Nb3AsP2 in Cm, +1% biaxial strain in the (010) plane by r2SCAN meta-GGA -> V/N 16.7 A^3/atom
Ge2 O6 Ti1 Zr1 in Pmm2, #25 by DFT (PBE) -> ΔH_f -2.21 eV atom⁻¹
ordered AlP0.5As0.5 in P-4m2, #115 by DFT (PBE) -> Debye temperature from elastic constants 453.6 K
ordered In0.5Ga0.5P in P3m1, #156, [11-20], [1-100] shear strain component = +4.5% by GW (G₀W₀@PBE) -> computed bandgap energy 1.22 eV; vs measured: In0.5Ga0.5P (phase not stated): band gap = 1.83 eV (p-type)
Ru2RhNi in P2/m, at 5 GPa by r2SCAN meta-GGA -> computed bandgap energy 0.00 eV
bismuth scandate (BiScO3) in R3c, #161, -1.5% biaxial (0001) strain at constant perpendicular cell length by DFT (PBE) -> electron band mass 0.71 m₀
high quartz (silica), +4.5% (0001) biaxial strain by DFT (PBE) -> E_strain 24.94 meV per atom, ⟨σ_∥⟩ (tension positive) 6.473 GPa
Al6N5P in P3m1, -1% biaxial strain in the (0001) plane by DFT (PBEsol) -> computed bandgap energy 0.00 eV
TaTi2Al6 in C222 by DFT (PBEsol) -> electronic density of states near the Fermi level (within about 0.2 eV) 1.073 states/eV per atom
Ge1 Hf1 O4 in Cmmm, #65 by GW (G₀W₀@PBE) -> computed bandgap energy 3.06 eV
Janus SnSSe in P3m1 by DFT-LDA -> computed bandgap energy 0.59 eV; vs measured: SnSSe (alloy, P-3m1): band gap = 1.59 eV (nanostructure, diffuse reflectance)
H2NiO2 in P-3m1, started as P-3m1 by r2SCAN+rVV10 -> elastic tensor component C44 41.09 GPa, largest atomic spin magnetic moment 1.686 Bohr magnetons, Hill-averaged Poisson ratio 0.246; vs measured: ordered moment = 2 μB (beta, brucite type, powder, for Ni, neutron diffraction)